{"compound": "TaNbIr₁₀", "space_group": "C2/m, no. 12", "method": "HISS", "volume per atom [Å^3/atom]": 14.3}
{"compound": "NbZrPt₂S₈", "space_group": "C2/m, no. 12", "method": "r2SCAN+rVV10", "volume per atom [Å^3/atom]": 20.0}
{"compound": "Hf₂RuPdP₂", "space_group": "I4̄2d, no. 122", "method": "PET-MAD-S 1.6 (machine-learned potential)", "volume per atom [Å^3/atom]": 17.8}
{"compound": "Ba₂PtCuSb₂", "space_group": "P6̄m2, no. 187", "system": "+3% biaxial strain parallel to (0001)", "method": "DFT (r2SCAN)", "volume per atom [Å^3/atom]": 30.8}
{"compound": "yttrium bismuthide", "space_group": "Pm3̄m, no. 221", "method": "DFT (r2SCAN)", "volume per atom [Å^3/atom]": 29.3}
{"compound": "Mg2TaN3", "space_group": "C2/c", "method": "DFT (r2SCAN)", "volume per atom [Å^3/atom]": 12.2}
{"compound": "TiCu₂Al", "space_group": "P4/mmm, no. 123", "method": "PET-OMat-S (machine-learned potential)", "volume per atom [Å^3/atom]": 13.8, "experiment": "TiCu2Al (Fm-3m): volume 13.66 Å³/atom (diffraction)"}
{"compound": "InGeS₃", "space_group": "P3̄1m, no. 162", "method": "r2SCAN+rVV10", "volume per atom [Å^3/atom]": 22.5}
{"compound": "infinite-layer YNiO₂", "space_group": "P4/mmm, no. 123", "method": "CHGNet 0.3.0 (machine-learned potential)", "volume per atom [Å^3/atom]": 11.6}
{"compound": "Cd3Mg3S2Se4", "space_group": "P3m1", "method": "DFT (r2SCAN)", "volume per atom [Å^3/atom]": 26.3}
{"compound": "TaNbWS₆", "space_group": "Cm, no. 8", "method": "DFT-LDA", "volume per atom [Å^3/atom]": 18.0}
{"compound": "Mo₃Ru₂", "space_group": "R3̄m, no. 166", "method": "DFT (PBEsol)", "volume per atom [Å^3/atom]": 14.7}
{"compound": "In4AlN4Sb", "space_group": "R3m", "system": "+1% biaxial strain in the (0001) plane", "method": "DFT (PBEsol)", "volume per atom [Å^3/atom]": 17.3}
{"compound": "Ca₂IrBiO₆", "space_group": "R3̄, no. 148", "method": "hybrid DFT (HSE06)", "remark": "doubtful: the run may have ended in a false, metastable or unconverged electronic or spin state", "volume per atom [Å^3/atom]": 12.7}
{"compound": "Ga₄SbAs₃", "space_group": "Cm, no. 8", "system": "under uniaxial strain of +1.5% in the [001] direction", "method": "N12", "volume per atom [Å^3/atom]": 24.2}
{"compound": "ZrGaAl₂", "space_group": "P4/mmm, no. 123", "method": "DFT-LDA", "volume per atom [Å^3/atom]": 16.4}